{"formula": "CaMgPH", "sg": "#166", "case": "(0001) biaxial strain, ε = +2%", "xc": "hybrid DFT (HSE06)", "volume [Å3/atom]": 19}
{"formula": "Cu2SiSe3", "sg": "#9", "xc": "hybrid DFT (HSE06)", "volume [Å3/atom]": 21}
{"formula": "MgCuSb2", "sg": "#129", "xc": "DFT (r2SCAN)", "volume [Å3/atom]": 22}
{"formula": "NaLi2AcP2", "sg": "#164", "case": "uniaxially strained by -1.6% along [0001]", "xc": "DFT (PBEsol)", "volume [Å3/atom]": 20}
{"formula": "HfZrCuAgSn4", "sg": "Pmm2", "xc": "DFT (PBEsol)", "volume [Å3/atom]": 20}
{"formula": "cubic NaNbO3", "xc": "SCAN0", "volume [Å3/atom]": 12, "experimental value": "volume 12.24 Å³/atom (diffraction)"}
{"formula": "Na4K2I5Cl", "sg": "#12", "xc": "DFT (PBEsol)", "volume [Å3/atom]": 34}
{"formula": "Sr2CaCl6", "sg": "#71", "xc": "HSE06+D3", "volume [Å3/atom]": 27}
{"formula": "TiV3C3", "sg": "#160", "case": "(0001) biaxial strain, ε = -3%", "xc": "CHGNet 0.3.0 (machine-learned potential)", "volume [Å3/atom]": 10}
{"formula": "AuRhGeS4", "sg": "Imma", "case": "-1.5% biaxial strain in the (100) plane", "xc": "PET-OMat-S (machine-learned potential)", "volume [Å3/atom]": 19}
{"formula": "Sr2CuWO6", "sg": "I4/m", "xc": "DFT (PBEsol)", "volume [Å3/atom]": 12, "experimental value": "volume 12.40 Å³/atom (diffraction)"}
{"formula": "NbSiC2", "sg": "#186", "xc": "DFT (PBEsol)", "volume [Å3/atom]": 12}
{"formula": "CS2", "sg": "#136", "case": "at 1 GPa", "xc": "r2SCAN+rVV10", "volume [Å3/atom]": 24}
{"formula": "L12 VCo3", "case": "(001) biaxial strain, ε = +2.4%", "xc": "MEAM (force field)", "volume [Å3/atom]": 11, "experimental value": "unstrained VCo3 (P6/mmm): volume 11.21 Å³/atom (diffraction)"}
{"formula": "ZrS2", "sg": "#194", "xc": "GFN1-xTB (tight binding)", "remark": "doubtful: it relaxed to a cell whose proportions differ from the given one's by over 8%", "volume [Å3/atom]": 21}
{"formula": "SrAg2SnS3Se", "sg": "#1", "xc": "PET-OMat-S (machine-learned potential)", "volume [Å3/atom]": 26}
{"formula": "SrRuO3", "sg": "#186", "case": "at 10 GPa", "xc": "MACE-MPA-0 (machine-learned potential)", "remark": "doubtful", "volume [Å3/atom]": 12, "experimental value": "SrRuO3 (Pnma) at ambient pressure: volume 12.08 Å³/atom (diffraction)"}
{"formula": "Ba6Pd5O15", "sg": "#155", "xc": "DFT (r2SCAN)", "volume [Å3/atom]": 15}
{"formula": "TaNbPtS6", "sg": "#8", "xc": "r2SCAN+D3(BJ)", "volume [Å3/atom]": 20}
{"formula": "LuY5Bi6", "sg": "C2/m", "xc": "DFT (r2SCAN)", "volume [Å3/atom]": 31}
{"formula": "MoPt5Cu4", "sg": "#123", "case": "(001) biaxial strain, ε = +1%", "xc": "DFT (PBEsol)", "volume [Å3/atom]": 14}
{"formula": "Ta3CrAl2C2", "sg": "#156", "xc": "DFT (LDA)", "volume [Å3/atom]": 13}
{"formula": "Y2MoCo2", "sg": "#71", "xc": "PET-OMat-S (machine-learned potential)", "volume [Å3/atom]": 19}
{"formula": "Ru4LiGaGe2", "sg": "#123", "xc": "PET-OMat-S (machine-learned potential)", "volume [Å3/atom]": 13}
{"formula": "Lu2Rh5B4", "sg": "#69", "xc": "PET-OMat-S (machine-learned potential)", "volume [Å3/atom]": 13}
{"formula": "PSnF7", "sg": "P-1", "xc": "r2SCAN+rVV10+SOC", "volume [Å3/atom]": 12}
{"formula": "ordered Cd0.25Hg0.75S", "sg": "#160", "case": "uniaxially strained by -2.4% along [11-20]", "xc": "Stillinger-Weber (force field)", "volume [Å3/atom]": 25}
{"formula": "Sc2CI2", "sg": "#164", "case": "(0001) biaxial strain, ε = -0.5%", "xc": "vdW-DF3-opt1", "volume [Å3/atom]": 22}
{"formula": "Sr6AsP2At3", "sg": "#12", "case": "ordering with C2/m symmetry, 67% of pairs unlike", "xc": "hybrid DFT (HSE06)", "volume [Å3/atom]": 36}
{"formula": "BiAlBr6", "sg": "#148", "xc": "DFT (r2SCAN)", "volume [Å3/atom]": 30, "experimental value": "BiAlBr6 (P-1): volume 33.22 Å³/atom (diffraction)"}
{"formula": "Ru6PtNi2", "sg": "#164", "case": "at 3 GPa", "xc": "hybrid DFT (HSE06)", "volume [Å3/atom]": 13}
{"formula": "PbCdSnTe3", "sg": "#156", "case": "(0001) biaxial strain, ε = +2.4%", "xc": "DFT (r2SCAN)", "volume [Å3/atom]": 32}